crystal	space group	system	method	remark	result	measured
tetragonal Sr<sub>2</sub>LaNi intermetallic	P4mm, #99	-	PBEsol+DMFT	-	largest screened d-shell local moment in the paramagnetic phase 0.054 μ_B; largest instantaneous d-electron local moment 0.974 μ_B; quasi-particle mass in units of the bare band mass 1.072	-
orthorhombic GeGa<sub>2</sub>O<sub>4</sub>	Ama2, #40	-	r²SCAN	-	d<sub>max</sub> from Ga to its first coordination shell 1.895 Å	-
trigonal B<sub>4</sub>P<sub>3</sub>Sb	P3m1, #156	-0.5% uniaxial strain parallel to [1-100]	PET-OMat-S (machine-learned potential)	-	E<sub>strained</sub> − E<sub>unstrained</sub> 0.305 meV atom⁻¹; uniaxial stress (tension positive) -1.423 GPa	-
hcp Ru	P63/mmc	+2% uniaxial strain along [1-100]	MS-PBEl	-	electronic DOS in a window of about ±0.2 eV centered on the Fermi energy 0.770 states/eV per atom; average v<sub>F</sub> 6.633 10⁵ m/s; E<sub>strained</sub> − E<sub>unstrained</sub> 8.527 meV atom⁻¹; uniaxial stress (tension positive) 10.28 GPa	-
cubic zirconium titanium oxide (Zr<sub>3</sub>TiO)	Pm-3m, #221	-	r²SCAN	-	atomic volume 18.0 Å³ per atom	-
PbCdBr2I2	C2/m	+2.25% shear strain between [010] and [001]	r2SCAN+D3(BJ)	without LO-TO splitting	highest Γ-point phonon frequency 136 1/cm	-
cubic calcium difluoride	Fm-3m, #225	-	HSE06	-	theoretical energy band gap 9.39 eV	band gap = 11.8 eV
orthorhombic Mo<sub>5</sub>Al intermetallic	Cmmm, #65	keeping the Nb<sub>5</sub>Al lattice	HSE06	-	electronic DOS in a window of about ±0.2 eV centered on the Fermi energy 0.754 states/eV per atom	-
monoclinic Sn<sub>2</sub>Sb<sub>2</sub>Te<sub>3</sub>Se<sub>2</sub>	Cm, #8	-	PBEsol+D3(BJ)	-	atomic volume 28.8 Å³ per atom	-
orthorhombic silver orthothiophosphate	Pmn2<sub>1</sub>, #31	(100) in-plane biaxial strain of +0.5%	HSE06	-	theoretical smallest direct gap 2.254 eV	unstrained Ag3PS4 (Pmn21): band gap = 2.43 eV (powder, diffuse reflectance)
NbNi2Si2	I4/mmm	on the lattice of ZrNi2Si2	r²SCAN	without LO-TO splitting	highest Γ-point phonon frequency 508 1/cm	-
trigonal CaAlGeH	P3m1, #156	-	PBEsol	-	softest optical mode frequency at q = 0 (negative if unstable) 140.0 1/cm; average ε<sub>∞</sub> 15.04; static refractive index n(0) averaged over directions 3.878	-